{"formula": "stishovite (SiO₂)", "xc": "PET-OMAD-S+D3(BJ) (machine-learned potential)", "mean lattice thermal conductivity at 300 K [W/(m K)]": 93.20, "lattice thermal conductivity across the c axis at 300 K [W/(m K)]": 74.83, "lattice thermal conductivity along the c axis at 300 K [W/(m K)]": 129.9, "mean lattice thermal conductivity at 300 K with a single isotope of each element [W/(m K)]": 95.44, "experiment": "thermal conductivity = 80 W/(m K) (single crystal, 295 K, time-domain thermoreflectance)"}
{"formula": "SnSi₂", "sg": "I4̄m2, tetragonal", "case": "pressurized to 2 GPa", "xc": "PET-OMAD-S (machine-learned potential)", "mean lattice thermal conductivity at 300 K [W/(m K)]": 25.72, "lattice thermal conductivity across the c axis at 300 K [W/(m K)]": 29.51, "mean lattice thermal conductivity at 300 K with a single isotope of each element [W/(m K)]": 27.91}
{"formula": "ordered Sn₀.₇₅Si₀.₂₅", "sg": "P4̄m2, tetragonal", "xc": "r2SCAN meta-GGA", "remark": "metallic, and in good metals electrons carry most of the heat; the lattice part leaves out scattering by electrons, so may be too high", "mean lattice thermal conductivity at 300 K [W/(m K)]": 21.23, "lattice thermal conductivity across the c axis at 300 K [W/(m K)]": 22.61, "lattice thermal conductivity along the c axis at 300 K [W/(m K)]": 18.47, "mean lattice thermal conductivity at 300 K with a single isotope of each element [W/(m K)]": 22.81}
{"formula": "beta-NbNO", "xc": "PET-MAD-S 1.6 (machine-learned potential)", "mean lattice thermal conductivity at 300 K [W/(m K)]": 19.29, "mean lattice thermal conductivity at 300 K with a single isotope of each element [W/(m K)]": 19.30}